First-principles data

crystal; space group; system; method; result; lab value
CaPtGe; P31m; Si substituting for Ge, 1 in 9; DFT (PBEsol); near-Fermi-level density of states (DOS, window half-width ≈ 0.4 eV) 0.444 states/eV per atom; -
ordered In0.5Ga0.5F3; P-31c; neutral hydrogen at an interstitial site (H_i), pure-element reservoirs, 48-atom supercell; DFT (r2SCAN); energy of formation 2.06 eV; -
(10-10) Ba2 Ir1 Ni1 Zn6 surface; R-3m; film thickness 7.6 Å; DFT (PBEsol); near-Fermi-level density of states (DOS, window half-width ≈ 0.2 eV) 0.466 states/eV per atom; -
SrSc2TiO6; Pmn21; Y substituting for Sr, 1 in 4; SevenNet-0+D3(BJ) (machine-learned potential); energy of substitution -1.09 eV; -
Cl2 P1 Rh1; P3m1; -; HLE17; conduction-band effective mass 0.80 mₑ; -
Hf1 In2; -; (010) slab, thickness of about 14 Å, with substitution of the outermost In by Al; SCAN+rVV10; calculated band-gap energy 0.00 eV; -
Cd1 Ga2 O4; Ama2; -; GW (G0W0 from r2SCAN); "calculated largest gap near EF 2.294 eV; calculated gap between the highest occupied and lowest unoccupied levels 2.294 eV"; Cd1 Ga2 O4 (Fd-3m): band gap 3.5 eV (powder, diffuse reflectance)
Co4 Cu1; R-3m; -; DFT (r2SCAN); "transverse sound velocity vt of the polycrystalline aggregate 3.220 km/s; Debye temperature from elastic constants 482.4 K"; -